DFT results

compound	space group	system	functional	remark	result	lab value
tetragonal Ga2Te5	I4/m	(110) face	r2SCAN+rVV10	-	surface energy 0.33 J/m²	-
monoclinic Tl2In10Sn3Te19	C2	-	r2SCAN+rVV10	-	lattice thermal conductivity in its best direction at 300 K by the Boltzmann equation in r2SCAN 0.31 W/(m K)	-
hexagonal CrTc2C2	P63/mmc	(20-23) face, non-spin-polarized	r2SCAN	-	surface energy 3.35 J/m²	-
AgBe2InTe4	I-42m	-	HSE06	-	volume 27.8 Å³ per atom	-
cubic Zr7Hg	Fm-3m	-	r2SCAN	-	net magnetic moment 0.00 μB per atom	-
monoclinic Cs8KYZr3As8	C2	-	HSE06	-	calculated band gap 1.41 eV	-
rhombohedral SiS2F12	R-3	(0001) face	r2SCAN+rVV10	-	surface energy 0.06 J/m²	-
orthorhombic Be5Si3	Cmcm	-	r2SCAN	-	root-mean-square Fermi velocity 5.21 10⁵ m/s; plasma frequency along a 3.69 eV; plasma frequency along b 2.50 eV; plasma frequency along c 3.11 eV	-
orthorhombic GeSe	Cmcm	-	r2SCAN+rVV10	-	formation energy -0.21 eV per atom	GeSe (Pnma): formation enthalpy = -50.3 kJ/mol (298.15 K, fluorine combustion calorimetry)
tetragonal SiS2	-	wavelength: 248, thickness: 2000, diameter: 50, bias: 3, gap: HSE06, bands: semilocal, shift: 0.4	HSE06, with a shift set by hand	with an input set by hand	calculated band gap in the photodiode 4.68 eV	-
tetragonal HgAl2SiP4	I-42m	(102) face	r2SCAN	-	ionization potential 5.64 eV	-
trigonal Ba2SrC6F5	P3m1	-	r2SCAN	-	net magnetic moment 0.00 μB per atom	-
cubic ScMgRuSb	F-43m	(100) face	r2SCAN	-	work function 3.65 eV	-
monoclinic CaLa2C6	P21/c	-	r2SCAN	-	calculated band gap 1.81 eV	-
AsP	R3m	-	optB86b-vdW	-	volume 19.2 Å³ per atom	-
double perovskite Ba2MgUO6	-	-	r2SCAN	-	volume 14.8 Å³ per atom	-
orthorhombic BONH2	P212121	-	the Bethe-Salpeter equation (on r2SCAN's bands)	-	binding energy of the lowest singlet exciton by the Bethe-Salpeter equation 1.360 eV; height of the lowest singlet exciton above the lowest triplet 248.6 meV; best-polarised oscillator strength of the first bright exciton 17.2 per nm³; total oscillator strength of the first bright exciton 5.72 per nm³; separation of the lowest singlet from the first that isn't dark 1 meV; height of the first bright exciton above the lowest singlet 1 meV	-
SnSb2	P-3m1	(01-12) surface	r2SCAN+rVV10	-	work function 4.50 eV	-
HfNiGa	P-62m	-	r2SCAN	-	shear modulus 93 GPa; Young's modulus 234 GPa	-
monoclinic La4O4(O2)3	C2/m	-	r2SCAN+rVV10	-	lowest optical vibration 55 cm⁻¹	-
monoclinic CaPtO2	C2/m	-	r2SCAN	-	calculated band gap 1.79 eV	-
monoclinic GaGeO2N	C2/m	-	r2SCAN	-	formation energy -1.30 eV per atom	-
monoclinic Ni2Ge3O8	C2/m	-	r2SCAN+U	-	largest atomic moment 1.68 μB; magnetisation 0.00 T; lead of parallel spins over the best other order -2 meV per magnetic atom	-
SrTe2	P63/mmc	-	HSE06+D3	-	calculated least direct gap 1.48 eV; density 4.62 g/cm³	-
B2 CuBe	-	spin-orbit: if heavy	r2SCAN	-	phonon-limited resistivity at 300 K along the best direction in r2SCAN, with any correction for spin-orbit coupling 3.89 μΩ cm; ratio of the highest to the lowest resistivity by direction in r2SCAN, with any correction for spin-orbit coupling 1.00; phonon-limited resistivity at 77 K by Ziman's formula in r2SCAN, with any correction for spin-orbit coupling 0.40 μΩ cm; rise of the phonon-limited resistivity with temperature at 300 K in r2SCAN, with any correction for spin-orbit coupling 0.426 % per K; Drude lifetime of the electrons at 300 K in r2SCAN, with any correction for spin-orbit coupling 13.3 fs; plasma energy in r2SCAN, with any correction for spin-orbit coupling 9.73 eV	-
D022 TiAl3	I4/mmm	(112) surface	r2SCAN	-	surface energy 1.62 J/m²	-
orthorhombic BaS2	Cmce	-	HSE06	-	calculated band gap 2.96 eV	BaS2 (C2/c): band gap = 2.7 eV (film, 295 K, optical transmission)
tetragonal BaLa2Mn3Sn3	P4/nmm	-	r2SCAN	-	density 6.17 g/cm³; energy above competing phases 35 meV/atom; cohesive energy 3.82 eV/atom; states at Fermi level 0.21 per eV per atom	-
Ba3Ni2	P-6m2	-	r2SCAN	-	largest atomic moment 0.44 μB; magnetisation 0.08 T; size of the spin polarisation at Fermi level 21 %; lead of parallel spins over the best other order 15 meV per magnetic atom	-
cubic LiCuTe	F-43m	-	r2SCAN	-	net magnetic moment 0.00 μB per atom	-
trigonal MnSnGeO6	P312	temperature: 300	Boltzmann equation in r2SCAN+U	without scattering by spins	mean lattice thermal conductivity in r2SCAN+U at 300 K 30.1 W/(m K); lattice thermal conductivity in its worst direction at 300 K by the Boltzmann equation in r2SCAN+U 29.72 W/(m K); ratio of the best direction's lattice thermal conductivity to the worst's at 300 K by the Boltzmann equation in r2SCAN+U 1.02	-
monoclinic ScSbO4	P21/c	-	r2SCAN	-	lattice thermal conductivity along a at 300 K by the Boltzmann equation in r2SCAN 23.02 W/(m K); lattice thermal conductivity along b at 300 K by the Boltzmann equation in r2SCAN 19.92 W/(m K); lattice thermal conductivity along c at 300 K by the Boltzmann equation in r2SCAN 23.09 W/(m K); free path beyond which half of the heat is carried at 300 K by the Boltzmann equation in r2SCAN 68.0 nm; mean lattice thermal conductivity with one isotope of each element at 300 K by the Boltzmann equation in r2SCAN 21.33 W/(m K); share of the heat-carrying phonons' scattering that is by four-phonon collisions at 300 K by the Boltzmann equation in r2SCAN 3.0 %	-